{"formula": "FePd", "sg": "R-3m", "xc": "GGA-PBE", "volume [Å³ per atom]": 13.9}
{"formula": "FeB-type hafnium monosilicide(001) surface", "case": "t_film = 15.6 Å", "xc": "PET-MAD-S 1.6 (machine-learned potential)", "surface energy [J/m²]": 2.40}
{"formula": "Sr2GaSbO6", "sg": "P4/mbm", "case": "neutral O vacancy (next to 1 Ga and 1 Sb), 40-atom cell", "xc": "GGA-PBEsol", "mean outward shift of the defect site's first shell of neighbours [Å]": 0.010, "largest shift of a host atom [Å]": 0.159}
{"formula": "V2SiN2S2", "sg": "#187", "case": "Se dopant on a N site (Se_{N}) (3-fold site), -2.4% biaxial strain in the (0001) plane (indexed on the ordered cell), 1 in 8", "xc": "GGA-PBE", "substitution energy [eV]": 7.91}
{"formula": "SnGe7", "sg": "#156", "case": "Bi dopant on a Sn site (Bi_{Sn}), site fraction 1/4", "xc": "GFN1-xTB (tight binding)", "calculated gap between filled and empty levels [eV]": 0.000}
{"formula": "Sc3AlN4", "sg": "#166", "xc": "rev-vdW-DF2", "calculated smallest direct gap [eV]": 1.478}
{"formula": "lanthanum hexaboride (LaB6)", "sg": "#221", "case": "neutral native B interstitial (B_{i}), 28-atom host supercell, B-rich regime", "xc": "r²SCAN", "defect formation energy [eV]": 4.36}
{"formula": "Pb3HgSeTe3", "sg": "Amm2", "case": "(010) surface, 18.2 Å film", "xc": "GGA-PBE", "calculated band gap [eV]": 0.60}
{"formula": "MoSeTe", "sg": "#164", "case": "nanosheet, 2-layer-thick film", "xc": "r²SCAN", "electron affinity [eV]": 4.46}
{"formula": "GaAlPSb", "sg": "Cm", "case": "neutral Sb vacancy, under -1.5% of biaxial strain in the (10-10) plane (on the ordered crystal's own axes), 36-atom cell, from the pure elements", "xc": "GGA-PBEsol", "defect formation energy [eV]": 1.88}
{"formula": "orthorhombic MgGeN2", "sg": "Pna21", "xc": "HSE06@PBE", "calculated band gap [eV]": 3.85, "experimental value": "MgGeN2 (Pna21): band gap 4.28 eV (film, optical transmittance)"}
{"formula": "WMoS2Se2", "sg": "#8", "case": "nanosheet, layer count 1", "xc": "optB88-vdW", "calculated band gap [eV]": 1.59, "experimental value": "WMoS2Se2 (alloy, P63/mmc): optical gap 1.74 eV (nanostructure, UV-Vis absorbance)"}
{"formula": "BeCdZnSe3(11-20) surface", "sg": "#156", "case": "t_film = 7.9 Å", "xc": "PBEsol+D3(BJ)", "electron affinity [eV]": 3.89}
{"formula": "ScAl3O6", "sg": "#146", "xc": "GGA-PBEsol", "calculated widest gap near the Fermi level [eV]": 5.127, "calculated gap between filled and empty levels [eV]": 5.127}
{"formula": "GaIn6P7", "sg": "#160", "xc": "GGA-PBEsol", "calculated widest gap near the Fermi level [eV]": 0.455, "calculated gap between filled and empty levels [eV]": 0.455}
{"formula": "Pt3Hg(111) surface", "sg": "#221", "case": "t_film = 9.3 Å", "xc": "r²SCAN", "mean distance to the nearest neighbour [Å]": 2.791, "distance between the film's outermost nuclei [Å]": 7.719, "shortest distance between two atoms [Å]": 2.769}
{"formula": "GaAl3O6", "sg": "Cm", "case": "neutral O vacancy (site 2 of 6), 30-atom cell, from the pure elements", "xc": "PBEsol+D3", "remark": "doubtful: it includes the strain energy of another functional's geometry", "defect formation energy [eV]": 5.70}
{"formula": "Ni2GeSi", "sg": "#25", "xc": "GGA-PBE", "density of states within about 0.2 eV of the Fermi level [states/eV per atom]": 0.318, "mean Fermi velocity [10⁵ m/s]": 5.745}
{"formula": "Ga3AlAs4(11-20) surface", "sg": "#160", "case": "t_film = 6.0 Å", "xc": "DFT-LDA", "electron affinity [eV]": 4.97}
{"formula": "Hf4C3N", "sg": "Pm-3m", "case": "Nb substituting for Hf (next to 6 C), 1 in 16", "xc": "PET-OMat-S (machine-learned potential)", "substitution energy [eV]": 0.95}
{"formula": "Ga2AlN3(010) surface", "sg": "#44", "case": "t_film = 18.9 Å", "xc": "PET-OMat-S (machine-learned potential)", "surface energy [J/m²]": 1.74}
{"formula": "HfVN2", "sg": "P-6m2", "xc": "r²SCAN", "energy of formation [eV per atom]": -1.37}
{"formula": "Ga2TeSe", "case": "nanosheet", "xc": "GGA-PBE", "remark": "doubtful", "electron affinity [eV]": 3.72}
{"formula": "TiCoNiSi6", "sg": "#107", "xc": "GGA-PBE", "energy of formation [eV per atom]": -0.38}
{"formula": "Bi4S3Se3", "sg": "#12", "xc": "SevenNet-0+D3(BJ) (machine-learned potential)", "remark": "without LO-TO splitting", "top optical phonon [cm⁻¹]": 225}
{"formula": "InGaAl2P4", "sg": "#6", "xc": "r²SCAN", "hole mass (harmonic mean over directions) [m_e]": 0.401}
{"formula": "MoSi3C4", "sg": "#156", "case": "neutral Cu at an interstitial site (Cu_{i}), 32-atom supercell, referenced to the pure elements", "xc": "GGA-PBEsol", "defect formation energy [eV]": 2.43}
{"formula": "InGa4P3As2", "sg": "Cm", "case": "(010) surface, 7.9 Å film", "xc": "GGA-PBEsol", "electron affinity [eV]": 4.09}
{"formula": "low cristobalite (silica)", "case": "(001) surface plane, t_film = 8.8 Å", "xc": "DFT-LDA", "electron affinity [eV]": 4.92, "experimental value": "SiO2 (amorphous): electron affinity 0.9 eV (300 K, approximate)"}
{"formula": "rhombohedral BTO", "sg": "#160", "case": "vanadium dopant on a Ti site, site fraction 1/7", "xc": "GGA-PBE", "remark": "doubtful", "substitution energy [eV]": 2.51}
{"formula": "Cd4SSe3(010) surface", "sg": "#8", "case": "t_film = 6.4 Å", "xc": "GGA-PBEsol", "electron affinity [eV]": 4.07}
{"formula": "NbMoAs2", "sg": "P21/m", "case": "(010) surface, 6.9 Å film", "xc": "PW91", "density of states within about 0.2 eV of the Fermi level [states/eV per atom]": 0.668}